When In2Ga3PAs4 in Imm2 is calculated with DFT-HSE06, the calculated smallest direct gap is 0.936 eV.
We ran HSE06+D3(BJ) on a sheet of TiSn2Pt2Se10 in C2/m (2 layers) and found that its calculated smallest direct gap is 1.139 eV.
We ran DFT-HSE06 on Al2Ga2InSb5(010) surface in Cm, no. 8 (6.6 Å thick film) and found that its calculated smallest direct gap is 0.929 eV.
When Hg2MgTe5Zn2(11-20) surface in R3m, no. 160 (8.9 Å thick film) is calculated with DFT-PBEsol, the calculated smallest direct gap is 1.299 eV.
We ran DFT (LDA) on InNbO3 in R-3, no. 148 and found that its calculated smallest direct gap is 1.157 eV.
When an isolated sheet of BiNO4 in Aem2, no. 39 (2-layer) is calculated with HISS+SOC, the calculated smallest direct gap is 4.655 eV.
We ran HSE06@PBE on Al2GaInP2Sb2 in Cm, no. 8 and found that its calculated smallest direct gap is 0.621 eV.
We ran HISS+SOC on CaIrO3-type magnesium metagermanate(110) surface (5.4 Å thick film) and found that its calculated smallest direct gap is 4.890 eV. In the lab, bulk MgGeO3 (Pbca) shows an optical gap of 5.68 eV (polycrystal, 295 K, diffuse reflectance).
When the (010) surface of Cd3Se2Te in Cc (7.6 Å film) is calculated with HISS, the calculated smallest direct gap is 2.432 eV.
We ran HISS on Al3AsGaP3(11-20) surface in P3m1, no. 156 (3.9 Å thick film) and found that its calculated smallest direct gap is 3.324 eV.
When AsGaInSb(110) surface in P2221, no. 17 (8.6 Å thick film) is calculated with DFT-HSE06, the calculated smallest direct gap is 1.475 eV.
We ran DFT-HSE06 on CaO3Sr2 in P-3m1, no. 164 and found that its calculated smallest direct gap is 5.072 eV and its hole mass (harmonic mean over directions) is 0.839 m_e.
We ran DFT-HSE06 on an isolated sheet of GeS3Sn in P21/c, no. 14 (1-layer) and found that its calculated smallest direct gap is 2.731 eV and its hole mass (harmonic mean over directions) is 1.657 m_e. Experiment gives bulk GeS3Sn (P21/c) a band gap of 2.23 eV.
When CdPb2Se3(10-10) surface in P-3m1, no. 164 (10.9 Å thick film) is calculated with vdW-DF-C09, the calculated smallest direct gap is 1.069 eV.
When a (101) slab of rubidium hexachlorotellurate(IV) in I4/m, no. 87 (11.8 Å thick film) is calculated with DFT-PBEsol, the calculated smallest direct gap is 2.732 eV.
When A-type yttrium sesquioxide(10-11) surface (22.1 Å thick film) is calculated with HISS, the calculated smallest direct gap is 1.840 eV. When bulk Y2O3 (Ia-3) is measured, the band gap is 5.6 eV (approximate value).
We ran DFT-HSE06 on CsS3Sn(110) surface in P-1, no. 2 (7.2 Å thick film) and found that its calculated smallest direct gap is 3.170 eV. In the lab, bulk CsS3Sn (triclinic, P-1) shows a band gap of 2.44 eV.
When AuGaSe2(101) surface in P42/m, no. 84 (17.6 Å thick film) is calculated with HSEsol, the calculated smallest direct gap is 3.009 eV.
When AuBaScSe3(010) surface in P21/m, no. 11 (10.2 Å thick film) is calculated with DFT-HSE06, the calculated smallest direct gap is 1.985 eV.
When Cs4HgP2(11-20) surface in R-3m, no. 166 (9.2 Å thick film) is calculated with DFT-HSE06, the calculated smallest direct gap is 0.888 eV.
When lanthanum lutetium oxide in P3m1, no. 156 is calculated with HSE06@PBE, the calculated smallest direct gap is 6.095 eV. Experiment gives LaLuO3 (Pnma) an optical gap of 5.6 eV (at an unstated temperature, on a single crystal).
When AsGa2In2P3 in P3m1, no. 156 is calculated with DFT-r2SCAN, the calculated smallest direct gap is 0.590 eV.
We ran DFT-HSE06 on KLi2Sb in Pmmn, no. 59 and found that its calculated smallest direct gap is 1.473 eV and its hole mass (harmonic mean over directions) is 0.368 m_e.
When CKNO(11-20) surface in R3m, no. 160 (6.2 Å thick film) is calculated with HISS, the calculated smallest direct gap is 6.028 eV.